Calculated properties

compound & symmetry & system & functional & remark & result & lab value \\
\hline
AlB5N6 & #156 & - & PBEsol & - & calculated smallest direct gap 4.525 eV & - \\
InCuOTe & Pmm2 & - & MS2 & doubtful: it includes the strain energy of another functional's geometry & formation energy -0.40 eV per atom & - \\
ordered CdS0.5Se0.5 & #8 & ordered, space group Cm, 44% unlike pairs & r2SCAN & - & formation energy -0.77 eV per atom & - \\
ZnO & #216 & -1.5% uniaxial strain parallel to [111] & PBE+D3(BJ) & - & calculated band gap 0.74 eV & unstrained ZnO (zinc blende, F-43m): band gap = 3.27 eV \\
Mo3WS8 & Imm2 & +1.5% uniaxial strain along [001] & MACE-MPA-0+D3(BJ) (machine-learned potential) & - & volume 18.0 Å³ per atom & - \\
MoSTe & - & 2D form, isotropic in-plane strain of +3% & HSE06@PBE & - & calculated smallest direct gap 1.682 eV & - \\
NbP & #109 & biaxially strained by +1.5% in the (110) plane & PBEsol & - & energy relative to the unstrained cell 9.710 meV/atom; mean in-plane stress, positive in tension 6.401 GPa & - \\
VFe2Co & #123 & -1.5% uniaxial strain parallel to [100] & LDA & doubtful & magnetic moment 1.07 μB per atom & - \\
VSnS4 & P3m1 & - & r²SCAN+rVV10 & - & calculated band gap 0.00 eV & - \\
Li2H2OS & Pm & - & PBEsol & doubtful: it includes the strain energy of another functional's geometry & formation energy -1.11 eV per atom & - \\
Ga2Al2SnO8 & C2/m & -1% biaxial strain in the (100) plane & r2SCAN & - & electron effective mass 0.34 electron masses & - \\
half-Heusler LuNiBi & - & - & r2SCAN & - & lowest optical phonon at the zone centre (negative if imaginary) 131.0 cm⁻¹ & - \\
MgCoO2 & Cm & +1% biaxial strain in the (100) plane & PBE & - & largest spin moment on one atom 2.369 μB; energy relative to the unstrained cell 1.111 meV/atom; mean in-plane stress, positive in tension 1.634 GPa & - \\
Sc2GaAl3N6 & Cm & - & PBEsol & - & electron effective mass 0.43 electron masses & - \\
CoAg2Cu & P2/m & +1.6% biaxial strain in the (010) plane & optB88-vdW & - & magnetic moment 0.36 μB per atom & - \\
BaCaCu2O4 & #38 & P = 8 GPa & PET-OMAD-S (machine-learned potential) & - & volume 13.3 Å³ per atom & - \\
ordered Sn0.75Ge0.25Te & #160 & (10-10) in-plane biaxial strain of +2.4%, no out-of-plane cell relaxation & PBEsol & - & mean distance to the nearest neighbour 2.956 Å; shortest distance from Te to its first shell of neighbours 2.849 Å; longest distance from Te to its first shell of neighbours 3.512 Å & - \\
ordered Mg0.5Zn0.5O & #122 & - & PBE & - & volume 12.3 Å³ per atom & - \\
AgCrSeTe & R3m & at 8 GPa & PBEsol & - & density of states within about 0.2 eV of the Fermi level 0.429 states/eV per atom; mean Fermi velocity 3.171 10⁵ m/s; spin polarisation near the Fermi level 45.56 %; largest spin moment on one atom 2.847 μB & - \\
Sb8Te9 & #166 & - & PBE+D3(BJ) & - & volume 31.3 Å³ per atom & volume = 31.85 Å³/atom (293 K, diffraction) \\
Sc2Ge2Se5 & #164 & - & rev-vdW-DF2 & - & calculated band gap 0.81 eV & - \\
GdScO3 & #62 & under uniaxial strain of +1.6% in the [010] direction, other dimensions fixed & r2SCAN & - & hole mass (harmonic mean over directions) 1.082 m_e; largest spin moment on one atom 6.755 μB & - \\
PtWS2Te2 & #156 & - & LDA & - & volume 20.5 Å³ per atom & - \\
zinc-blende InSb & F-43m & - & PBEsol & - & lattice constant a 6.522 Å; density 5.665 g/cm³; mean distance to the nearest neighbour 2.824 Å; shortest distance from In to its first shell of neighbours 2.824 Å; longest distance from In to its first shell of neighbours 2.824 Å & a = 6.46 Å (zincblende, single crystal, 300 K), density = 5.775 g/cm³ (298 K) \\
Y2Sc3InSb6 & #8 & - & PBE & - & volume 27.9 Å³ per atom & - \\
Nb2CIn MAX phase & - & - & PBEsol & - & formation energy -0.52 eV per atom & - \\
PbSi3Ge4 & #156 & - & PET-MAD-S 1.6 (machine-learned potential) & - & volume 23.9 Å³ per atom & - \\
TiMo3Ge8 & Pm & - & PBEsol & - & volume 15.7 Å³ per atom & - \\
Ge4SiC3 & #156 & P = 1.5 GPa & GFN1-xTB (tight binding) & - & density of states within about 0.2 eV of the Fermi level 0.405 states/eV per atom & - \\
WSnS2Se2 & - & 2D form & PET-MAD-S 1.6 (machine-learned potential) & - & formation energy -0.29 eV per atom & - \\
NiPS3 & C2/m & - & LDA & doubtful: the gap is so narrow that the bands may be inverted & hole mass (harmonic mean over directions) 0.687 m_e & - \\
Sc5InN6 & C2/m & - & PBE & - & lattice constant a 16.68 Å; lattice constant b 3.224 Å; lattice constant c 5.573 Å; density 4.973 g/cm³; mean distance to the nearest neighbour 2.244 Å; β of the conventional cell 109.3 ° & - \\